Calculated properties

With DFT-LDA, we obtain for PdF2-type CoF₂ (spins parallel) a density of states within about 0.4 eV of the Fermi level of 1.153 states/eV per atom, a spin polarisation near the Fermi level of -99.75 % and a largest spin moment on one atom of 2.553 μB. Experimentally, CoF2 (rutile, P42/mnm) has an ordered moment of 2.57 μB (powder, for Co, neutron diffraction).
Calculations on Li₂Al₂SiS₆ in Cc, No. 9 with r2SCAN+SOC yield a calculated smallest direct gap of 3.417 eV.
With HSE, we obtain for CrFCl₂ in Immm, No. 71 a calculated band gap of 3.39 eV.
With MACE-MPA-0 (machine-learned potential), we obtain for ScFeC2 in Amm2 (-0.8% biaxial strain in the (001) plane) an energy relative to the unstrained cell of 1.352 meV/atom and a mean in-plane stress, positive in tension of -2.583 GPa.
Calculations on Hf₂NbSb in Ama2, No. 40 with PET-OMAD-S (machine-learned potential) yield a volume of 19.8 Å³/atom.
With DFT-LDA, we obtain for BaAg₂O₂ in I4₁/amd, No. 141 a calculated smallest direct gap of 1.756 eV.
Calculations on Sr₂LuIn₃O₈ in R-3m, No. 166 with HSE yield a calculated band gap of 3.49 eV.
Calculations on KIn₂TiCl₆ in R3, No. 146 with HSE yield a net moment of 0.10 μB/atom.